[PET-OMat-S (machine-learned potential)] BaCr2SSb2 (P4/mmm): Hill-averaged shear modulus GH = 20.14 GPa, Young's modulus (Voigt–Reuss–Hill average) = 54.19 GPa, elastic stiffness c11 = 107.7 GPa, elastic stiffness c12 = 49.25 GPa, elastic stiffness c13 = 35.70 GPa, elastic stiffness c33 = 79.34 GPa
[r2SCAN+rVV10] SSeSn (P21/m): calculated Eg^dir = 1.280 eV
[DFT-LDA] Mo4Se5S3 (Cm), -1% uniaxial strain along [010]: direction-averaged hole mass mh (harmonic mean) = 0.924 mₑ, ΔE vs. the undeformed cell = 1.152 meV per atom, uniaxial stress (tension positive) = -2.004 GPa
[DFT-LDA] S3SeW2, two-dimensional structure, uniaxial strain εxx = +3%, x ∥ shortest lattice vector: electron band mass = 0.30 mₑ
[PET-OMat-S (machine-learned potential)] cubic PbTiO3 (Pm-3m): Hill-averaged shear modulus GH = 89.18 GPa, Young's modulus (Voigt–Reuss–Hill average) = 227.7 GPa, elastic stiffness c11 = 277.3 GPa, elastic stiffness c12 = 116.2 GPa, elastic stiffness c44 = 95.48 GPa [observed: C11 = 234 GPa (cubic paraelectric, 783 K), C44 = 62 GPa (cubic paraelectric, 783 K); PbTiO3 (P4mm): Young's modulus = 81 GPa (298 K)]
[PBE+D3(BJ)] antiperovskite Ca3OPb (Pm-3m): cell volume per atom = 22.7 Å³/atom [observed: volume = 22.77 Å³/atom (diffraction)]
[PET-OMat-S (machine-learned potential)] In2N7Sc5 (R-3m): K0 = 186 GPa
[DFT (PBE)] HfMoN2 (P-6m2): min. optical phonon freq. at Γ (imag. as negative) = 84.31 cm⁻¹
[DFT (PBEsol)] CsCl-type RuSi (Pm-3m), (110)-plane biaxial strain: +1.5% (remark: without LO-TO splitting): maximum zone-center phonon frequency (no LO-TO splitting) = 260 cm⁻¹
[PET-OMat-S (machine-learned potential)] Al3NiPt (P3m1): K0 = 140 GPa
[AM05] Te2Ti, two-dimensional structure (remark: doubtful): E_vac − EF = 4.77 eV
[PET-OMAD-S (machine-learned potential)] CHf2N4Nb3 (Immm): cell volume per atom = 11.0 Å³/atom